* CdSnAsSb (I2$_1$2$_1$2$_1$, No. 24), P atom occupying a Sb lattice site, doped with 25% phosphorus: HSE06 calculated largest energy gap near the Fermi level 0.204 eV, calculated energy separation between the highest filled and lowest empty states 0.204 eV
* Mn-Au-Cu-Al compound MnAuCuAl (F$\bar{4}$3m, No. 216): PBEsol second-order elastic constant C$_{12}$ 143.5 GPa, second-order elastic constant C$_{44}$ 85.92 GPa, maximum local spin moment 3.512 Bohr magnetons, Poisson's ratio (Hill) 0.410
* Mo-Pt-Cu compound Mo$_3$Pt$_2$Cu$_3$ (P$\bar{4}$m2, No. 115), neutral antisite Mo on the Cu sublattice (next to 4 Cu, 4 Mo and 4 Pt), supercell size: 32 atoms: PBEsol electronic density of states near the Fermi level (within about 0.4 eV) 0.648 states/eV per atom
* RhNbSe$_2$Te$_2$ (Pm, No. 6), Sb atom occupying a Se lattice site (next to 2 Nb and 1 Rh), 1 in every 8 substituted: LDA (remark: doubtful: it includes the strain energy of another functional's geometry) substitution energy E$_{sub}$ 1.07 eV
* Mg-Ru-Zn compound Mg$_3$RuZn$_8$ (P3m1, No. 156), neutral vacancy on the Zn sublattice (site 1 of 4), supercell size: 36 atoms: r2SCAN-L electronic density of states near the Fermi level (within about 0.4 eV) 0.285 states/eV per atom
* Pb$_3$Sn$_2$S$_2$Te$_3$(010) surface (Cm, No. 8), thickness t = 8.7 Å: LDA E$_{vac}$ − E$_{CBM}$ 4.08 eV
* Ru2Co3Cu5 (P-6m2), Pt substituting for Ru, 16.7% Pt: PBEsol a-axis lattice constant 2.571 Å, lattice parameter c 20.37 Å, mean dopant-site bond length (CN = 12) 2.564 Å, relative change in volume per atom 0.913 %
* MgTe (magnesium telluride) (P4$_2$/mnm, No. 136): SOGGA heat of formation -0.71 eV atom⁻¹ [measured: MgTe (P63mc): formation enthalpy = -208 kJ/mol (powder, tabulated experimental enthalpy)]
* SrPt$_2$O$_6$ (strontium platinum oxide) (P$\bar{3}$1m, No. 162): PBEsol electronic density of states near the Fermi level (within about 0.4 eV) 0.796 states/eV per atom
* Te$_2$As$_2$S (R$\bar{3}$m, No. 166), 2D sheet, 2-layer-thick film: vdW-DF-cx IP 4.90 eV
* Ag$_2$MnSnBr$_6$ (silver manganese tin bromide) (R$\bar{3}$, No. 148): HSE06 maximum local spin moment 4.568 Bohr magnetons
* FeSbTe(001) surface (P2$_1$/c, No. 14), thickness t = 5.9 Å: PBEsol surface energy σ 0.75 J/m²
* SrFeOsO6 (P312): LDA (remark: doubtful) maximum local spin moment 1.229 Bohr magnetons
* Ta3WRu2 (Imma): PBEsol lowest optical phonon frequency at Γ (imaginary shown as negative) 96.19 cm⁻¹
* Ti-Ru-Ni-Al compound TiRuNiAl (F$\bar{4}$3m, No. 216), Mn atom occupying a Ni lattice site, 1 in every 8 substituted: r²SCAN a-axis lattice constant 5.954 Å, mean dopant-site bond length (CN = 8) 2.545 Å, relative change in volume per atom -0.240 %
* LaCoPdP2 (P4/nmm), (110) surface, 8.2 Å film: TM work function Φ 3.94 eV
* Fe4Co2PtNi (P4/mmm): PBEsol+DMFT maximum long-time d-shell magnetic moment in the paramagnetic phase 1.984 Bohr magnetons, highest instantaneous on-site magnetic moment of the d electrons 2.471 Bohr magnetons
* InGa$_5$PAs$_5$ (Pm, No. 6), Cd atom occupying a Ga lattice site (site 4 of 5), 1 in every 10 substituted: HSE06 calculated largest energy gap near the Fermi level 0.890 eV, calculated energy separation between the highest filled and lowest empty states 0.000 eV
* Cs$_2$CaCl$_2$I$_2$ (I4/mmm, No. 139): PBEsol G$_H$ 7.12 GPa, modulus of elasticity (Hill average) 18.61 GPa, second-order elastic constant C$_{11}$ 38.45 GPa, second-order elastic constant C$_{12}$ 12.17 GPa, second-order elastic constant C$_{13}$ 5.14 GPa
* Ag$_2$HgI$_4$ (silver mercury iodide) (I$\bar{4}$2m, No. 121): PET-MAD-S 1.6 (machine-learned potential) heat of formation -0.47 eV atom⁻¹
* Y-Ag-In compound YAgIn$_5$ (P4/mmm, No. 123), Cd atom occupying an In lattice site (12-fold site), 1 in every 20 substituted: SCAN+rVV10 electronic density of states near the Fermi level (within about 0.4 eV) 0.378 states/eV per atom
* Ti2CuSn (P4/mmm): PBEsol electronic density of states near the Fermi level (within about 0.4 eV) 1.011 states/eV per atom
* MgPb6S7 (C2/m): HSE06 shortest nearest-neighbor distance 2.623 Å
* Sc$_6$Sn$_2$O (scandium tin oxide) (P$\bar{3}$m1, No. 164), (0001)-oriented surface, thickness t = 20.4 Å: OFR2 work function Φ 3.78 eV